crystal & symmetry & theory & vibrationally corrected r²SCAN+U equilibrium volume at 300 K [Å3/atom] & measured \\
\hline
pyrophanite (MnTiO3) & R-3 & r2SCAN+U, at 300 K with vibrations & 11.04 & volume 10.89 Å³/atom (diffraction) \\